DFT results

Crystal, Symmetry, Theory, Result, experiment
BaCdP2O7, P-1, r2SCAN, electron effective mass for density of states calculations 0.57 m0; N_c at 300 K 1.1e+19 cm^-3; splitting between the lowest and second-lowest conduction bands 1.66 eV; hole effective mass 7.9 m0; hole density-of-states effective mass 9.6 m0; N_V (300 K) 7.5e+20 cm^-3, -
Al₂HfSc, P4/mmm, r2SCAN, plasma frequency 4.49 eV; rms Fermi velocity ⟨v_F²⟩^(1/2) 5.32 ×10⁵ m/s; interconnect figure of merit ρλ 13.7 ×10⁻¹⁶ Ω m²; minimum unscreened plasma frequency 4.19 eV; largest principal value of ω_p 4.64 eV; ρλ along the most favorable axis 13.3 ×10⁻¹⁶ Ω m², -
CoLa₂B₁₀, Pbam, r2SCAN, D(E_F) 0.21 per eV per atom, -
C₁₈H₁₈N₂O₈, P1̄, r²SCAN+rVV10, V/N 8.8 Å^3/atom, "volume = 9.83 Å³/atom (294 K, diffraction)"
C12H8CoCuN8O4, C2/c, r²SCAN+rVV10, bulk elastic modulus 21 GPa, -
Ni₄SrGeP₂, P4/mmm, r2SCAN, imaginary dielectric function ε_2 (interband only) at 3 eV 5.9; imaginary dielectric function ε_2 (interband only) at 5 eV 7.2, -
CsYTiS4, P21/m, r²SCAN+rVV10, nearest-neighbour Ti–S distance 2.20 Å; nearest-neighbour Y–S distance 2.77 Å; nearest-neighbour Cs–S distance 3.36 Å, -
SCl₂ (sulphur dichloride), P2₁2₁2₁, HSE06, theoretical band gap 3.25 eV, -
CsBiIn2Br6, R3, HSE06, theoretical minimum vertical gap between the valence and conduction bands 2.31 eV; theoretical E_g^SOC 1.35 eV; theoretical SOC-corrected minimum direct gap 1.48 eV, -
Sn₂PtRh₃, Pmc2₁, r2SCAN, average Bader charge of Rh -0.41 e; average Bader charge of Pt -0.61 e; average Bader charge of Sn 0.92 e, -
C₈H₂₀AlNO, P1̄, r²SCAN+rVV10, bulk-to-shear modulus ratio 1.94; longitudinal elastic wave velocity (v_l) 3.98 km s⁻¹; transverse speed of sound 2.20 km s⁻¹; Debye-averaged speed of sound 2.45 km s⁻¹; Debye temperature 363 K; minimum lattice contribution to the thermal conductivity 1.2 W m⁻¹ K⁻¹, -
SnGaI₂Cl, Cmcm, r²SCAN+rVV10, hull distance 95 meV atom⁻¹; atomization energy per atom 2.74 eV atom⁻¹; density ρ 4.67 g/cc; formation enthalpy with spin-orbit coupling -0.587 eV atom⁻¹, -